First-principles data

SrCd2SnSi (I4mm, tetragonal)
functional: GGA-PBEsol
volume per atom: 24.6 Å³/atom

GaGeSb (P-3m1)
functional: SevenNet-l3i5 (machine-learned potential)
volume per atom: 27.4 Å³/atom

LaPdIn2Si (Imm2)
functional: GGA-PBEsol
volume per atom: 21.5 Å³/atom

Cs2LiAlF6 (P-3m1, trigonal)
functional: optB88-vdW
volume per atom: 16.3 Å³/atom

NaBa2SbO (P4/mmm)
functional: MS1
volume per atom: 28.7 Å³/atom

Al4SnAs2Se (I-42m)
functional: PET-MAD-S 1.6 (machine-learned potential)
volume per atom: 24.7 Å³/atom

SrCaHgGe (I-4m2, tetragonal)
functional: r2SCAN meta-GGA
volume per atom: 27.5 Å³/atom

LaFeMoC2 (I-4m2, tetragonal)
functional: HSEsol
volume per atom: 13.1 Å³/atom

Hf3ZrS8 (P2/m)
functional: GGA-PBEsol
volume per atom: 22.2 Å³/atom

Ca2La4CoNi3 (Cm, monoclinic)
functional: GGA-PBEsol
volume per atom: 25.1 Å³/atom

BaSrCa2Sb2O (I4mm), -1.2% biaxial strain in the (001) plane
functional: GGA-PBEsol
volume per atom: 27.8 Å³/atom

B19 TiPd, +2.4% biaxial strain in the (100) plane
functional: r2SCAN meta-GGA
volume per atom: 15.8 Å³/atom
expt.: unstrained TiPd (Pm-3m): volume 16.08 Å³/atom (diffraction)

Cd6Se2Te3S (C2, monoclinic)
functional: GGA-PBEsol
volume per atom: 24.4 Å³/atom

BaY2O2 (I4/mmm, tetragonal)
functional: GGA-PBEsol
volume per atom: 27.9 Å³/atom

ordered Ta0.75Nb0.25Ga (Cm, monoclinic)
functional: r2SCAN meta-GGA
volume per atom: 16.2 Å³/atom

Ag2CdSiSe3Te (Cm, monoclinic), +3% biaxial strain in the (100) plane
functional: SOGGA
volume per atom: 26.7 Å³/atom

Pt3Ni2Au (P4/mmm), at 10 GPa
functional: GGA-PBEsol
volume per atom: 13.4 Å³/atom

IrIn2 (Fm-3m)
functional: PET-OMAD-S (machine-learned potential)
volume per atom: 21.2 Å³/atom

MgAsSe2Br (C2/m)
functional: PET-OMat-S (machine-learned potential)
volume per atom: 26.4 Å³/atom

Ti6HfNb2In3 (Cmmm, orthorhombic), +2.4% biaxial strain in the (001) plane
functional: HSE12+SOC
volume per atom: 19.0 Å³/atom

ScTiRh (P-62m)
functional: r²SCAN+SOC
volume per atom: 18.0 Å³/atom

Al2SbBi (P-4m2, tetragonal)
functional: DFT-LDA
volume per atom: 29.6 Å³/atom

Sc3Co6Cd2In (C2/m, monoclinic)
functional: r2SCAN meta-GGA
volume per atom: 15.3 Å³/atom

GaAl5P6 (P-4m2), at 4 GPa
functional: r2SCAN meta-GGA
volume per atom: 19.6 Å³/atom

Nb2CuSn (P4/mmm)
functional: optPBE-vdW
volume per atom: 17.5 Å³/atom

Cs2KAt3 (P-3m1, trigonal)
functional: DFT-LDA
volume per atom: 51.2 Å³/atom

Ti2Cr (Cmcm), -1.5% biaxial strain in the (001) plane
functional: r2SCAN meta-GGA
volume per atom: 14.8 Å³/atom

In2Ga (C2/m, monoclinic)
functional: GGA-PBEsol
volume per atom: 23.0 Å³/atom

SnGe6C (P3m1, trigonal), +2.25% uniaxial strain along [0001]
functional: OFR2
volume per atom: 21.5 Å³/atom

Sr3AsP (P3m1, trigonal)
functional: HSE06 hybrid DFT
remark: doubtful: it relaxed to a cell whose proportions differ from the given one's by over 8%
volume per atom: 32.7 Å³/atom

TaCr2 (Fd-3m, cubic), +1.5% biaxial strain in the (111) plane
functional: r²SCAN+SOC
volume per atom: 13.8 Å³/atom
expt.: unstrained TaCr2 (P63/mmc): volume 14.11 Å³/atom (diffraction)

ordered Mg0.5Cd0.5Te (P-4m2, tetragonal), at 1.5 GPa
functional: HSE06 hybrid DFT
volume per atom: 33.3 Å³/atom